Simulation summary

monoclinic LiOsO4 (P2/c, monoclinic); DFT-r2SCAN; average partial charge on lithium by Bader partitioning: 0.92 e; average partial charge on osmium by Bader partitioning: 2.73 e; average partial charge on oxygen by Bader partitioning: -0.91 e
tetragonal Na2USiO6 (I4_1/acd, tetragonal); DFT-r2SCAN; electric field gradient (EFG) Vzz at uranium nuclei: 77.9 ×10²¹ V/m²; EFG asymmetry parameter η at the U site: 0.25; electric field gradient (EFG) Vzz at silicon nuclei: 0.84 ×10²¹ V/m²; EFG asymmetry parameter η at the Si site: 0.62
orthorhombic YIrC2 (Amm2, orthorhombic); DFT-r2SCAN; optical reflectivity R at 450 nm: 32 %; optical reflectivity R at 550 nm: 38 %; optical reflectivity R at 633 nm: 44 %; optical reflectivity R at 650 nm: 45 %
tetragonal BaAu3Ga (P4/nmm, tetragonal); DFT-r2SCAN; total DOS at the Fermi energy calculated with SOC: 0.24 per eV per atom
triclinic C6H4O2NBr (P-1, triclinic); r2SCAN+rVV10; magnitude of e²qQ/h at the Br site: 559 MHz; highest ν_NQR(Br): 281 MHz
tetragonal AgAu2Zn5 (I4/mmm, tetragonal); DFT-r2SCAN; plasma frequency ωp: 8.43 eV; rms band velocity at the Fermi level: 13.7 ×10⁵ m/s; product of electrical resistivity ρ and carrier mean free path λ: 9.80 ×10⁻¹⁶ Ω m²; minimum plasma frequency: 7.84 eV; ωp,max: 8.70 eV; product of resistivity and electron mean free path along the most favourable axis: 9.28 ×10⁻¹⁶ Ω m²
tetragonal Pt15Zn4Sn (P4/mmm, tetragonal); DFT-r2SCAN; plasma frequency ωp: 4.18 eV; rms band velocity at the Fermi level: 3.58 ×10⁵ m/s; product of electrical resistivity ρ and carrier mean free path λ: 11.3 ×10⁻¹⁶ Ω m²; minimum plasma frequency: 2.84 eV; ωp,max: 4.71 eV; product of resistivity and electron mean free path along the most favourable axis: 9.02 ×10⁻¹⁶ Ω m²
triclinic Rb3Fe2I8 (P1, triclinic); r2SCAN+U+rVV10 shifted to the HSE06 gap; computed absorption onset energy minus bandgap: 0.43 eV; direct absorption edge (α = 10 μm⁻¹): 2.54 eV; direct contribution to the absorption coefficient at 589 nm: 2.1 per μm; limiting efficiency of a 0.5-micrometre-thick solar cell based on the direct absorption spectrum: 21.0 %
La3Pd4Ge4 (Immm); DFT-r2SCAN (remark: metallic, and in good metals electrons carry most of the heat); carrier thermal conductivity at 300 K according to the Wiedemann–Franz law: 8.8 W m⁻¹ K⁻¹; Pugh's ductility index (B/G): 3.17; longitudinal speed of sound: 4.23 km/s; transverse sound velocity: 1.99 km/s; average elastic wave velocity vm: 2.24 km/s; Debye temp.: 241 K; minimum lattice contribution to the thermal conductivity: 0.59 W m⁻¹ K⁻¹; vs experimental value: Debye temperature = 256 K (U3Ni4Si4-type, calorimetric, thermal relaxation calorimetry)
cubic Li3TlZn4F12 (Im-3, cubic); DFT-r2SCAN; EFG asymmetry parameter η at the Zn site: 0.00; magnitude of e²qQ/h at the Zn site: 4.65 MHz; highest ν_NQR(Zn): 1.40 MHz; electric field gradient (EFG) Vzz at fluorine nuclei: 7.54 ×10²¹ V/m²; EFG asymmetry parameter η at the F site: 0.45
orthorhombic Li4Ba3Bi4 (Immm, orthorhombic); r2SCAN+rVV10; Ba-5d N(EF) per eV per Ba atom: 0.11; Bi-6s N(EF) per eV per Bi atom: 0.007; Bi-6p N(EF) per eV per Bi atom: 0.27
monoclinic CoGa2F9 (C2/m, monoclinic); r2SCAN+U; per-atom electron population of the occupied F(2p) states: 5.6; centre of gravity of the occupied F 2p states with respect to the top of the valence band: -2.07 eV
monoclinic Na3Pu2ZrS6 (C2/m, monoclinic); DFT-r2SCAN; net magnetic moment μ: 0.9 μB per atom
tetragonal Ru2GaP (P4/mmm, tetragonal); DFT-r2SCAN; mean imaginary part of the interband dielectric function from 800 to 2500 nm: 9.9
hexagonal Sc2RuGa3 (P6_3/mmc, hexagonal); DFT-r2SCAN; per-atom electron population of the occupied Sc(3d) states: 1.8; EF-referenced center of mass of the occupied Sc 3d partial DOS: -1.81 eV; per-atom electron population of the occupied Ru(4d) states: 7.4; EF-referenced center of mass of the occupied Ru 4d partial DOS: -2.18 eV; per-atom electron population of the occupied Ga(4s) states: 1.0; EF-referenced center of mass of the occupied Ga 4s partial DOS: -7.04 eV
cubic Ti3Zn (Pm-3n, cubic); DFT-r2SCAN; real permittivity ε′ at 633 nm: -9.0; imaginary part of the relative permittivity at 633 nm: 25
hexagonal MgFe6As4 (P-6m2, hexagonal); DFT-r2SCAN; net magnetic moment μ: 0.0 μB per atom
monoclinic Pb2UO2(TeO3)3 (P2_1/c, monoclinic); DFT-r2SCAN; average Bader volume of Pb: 22.4 Å³; average Bader volume of U: 14.2 Å³; average Bader volume of Te: 18.1 Å³; average Bader volume of O: 14.8 Å³
monoclinic BaAu2BiP (P2_1/m, monoclinic); r2SCAN+rVV10; electric field gradient (EFG) Vzz at barium nuclei: -5.60 ×10²¹ V/m²; EFG asymmetry parameter η at the Ba site: 0.38; magnitude of e²qQ/h at the Ba site: 32.0 MHz; highest ν_NQR(Ba): 16.4 MHz; electric field gradient (EFG) Vzz at bismuth nuclei: -65.2 ×10²¹ V/m²; EFG asymmetry parameter η at the Bi site: 0.21
trigonal CoCu (P-3m1, trigonal); DFT-r2SCAN; average partial charge on cobalt by Bader partitioning: 0.02 e; average partial charge on copper by Bader partitioning: -0.02 e
Sr2Ca3Si7 (P-62m); DFT-r2SCAN; formation enthalpy: -0.5 eV per atom
monoclinic BaFe2Cl8 (C2/c, monoclinic); DFT-HSE06; maximum magnitude of the atomic-sphere moment μ(Fe): 3.94 Bohr magnetons; maximum magnitude of the atomic-sphere moment μ(Cl): 0.15 Bohr magnetons
trigonal Mn6C2N (P-31m, trigonal); DFT-r2SCAN; plasma frequency ωp: 3.19 eV; rms band velocity at the Fermi level: 2.75 ×10⁵ m/s; product of electrical resistivity ρ and carrier mean free path λ: 15.0 ×10⁻¹⁶ Ω m²; minimum plasma frequency: 3.14 eV; ωp,max: 3.28 eV; product of resistivity and electron mean free path along the most favourable axis: 13.0 ×10⁻¹⁶ Ω m²
monoclinic K2Mg3S4 (P2/c, monoclinic); r2SCAN+rVV10; DOS effective mass md* of the conduction band: 0.32 m_e; Nc at 300 K: 4.5e+18 per cm³; energy separation to the next conduction band: 0.59 eV; mh*: 1.6 m_e; hole DOS effective mass: 4.0 m_e; effective valence band density of states (300 K): 2e+20 per cm³
triclinic PdC10N2H10Cl6 (P-1, triclinic); r2SCAN+rVV10; Pugh's ductility index (B/G): 3.12; longitudinal speed of sound: 3.09 km/s; transverse sound velocity: 1.46 km/s; average elastic wave velocity vm: 1.65 km/s; Debye temp.: 207 K; minimum lattice contribution to the thermal conductivity: 0.59 W m⁻¹ K⁻¹
orthorhombic SrRh2Ga2 (Fddd, orthorhombic); DFT-r2SCAN; C11: 90.7 GPa; C12: 58.8 GPa; C13: 70.9 GPa; C22: 162 GPa; C23: 76.1 GPa; C33: 158 GPa
monoclinic C8H10Mn3N8O10 (P2_1/c, monoclinic); r2SCAN+rVV10; per-atom electron population of the occupied Mn(3d) states: 5.2; centre of gravity of the occupied Mn 3d states with respect to the top of the valence band: -2.44 eV; per-atom electron population of the occupied C(2p) states: 1.9; centre of gravity of the occupied C 2p states with respect to the top of the valence band: -7.17 eV; per-atom electron population of the occupied O(2p) states: 4.8; centre of gravity of the occupied O 2p states with respect to the top of the valence band: -5.81 eV
tetragonal V2RhPd (P4/mmm, tetragonal); DFT-r2SCAN; DOS at the Fermi level: 0.81 per eV per atom
monoclinic Zr6ON5 (C2/m, monoclinic); DFT-r2SCAN; unscreened Drude plasma energy: 6.24 eV; smallest principal Drude plasma energy ħω_p: 5.62 eV; energy of the lowest-lying plasmon: 3.72 eV; transparency bandwidth above the plasmon resonance: 0.00 eV; localised surface plasmon Q factor (−ε1/ε2) for 633 nm light: 3.1; absorptance averaged over the solar spectrum in the opaque limit: 16 %
Sc2Pd3Si2 (Pbam); DFT-r2SCAN; mean imaginary part of the interband dielectric function from 800 to 2500 nm: 27
HgSnSe (Cmme); r2SCAN+rVV10; formation enthalpy: -0.3 eV per atom
orthorhombic Sr2MgBiP (Cmc2_1, orthorhombic); r2SCAN+rVV10 shifted to the HSE06 gap; na(589 nm): 3.69; refractive index at 589 nm for light polarized along b: 3.60; refractive index along the c axis at 589 nm: 3.43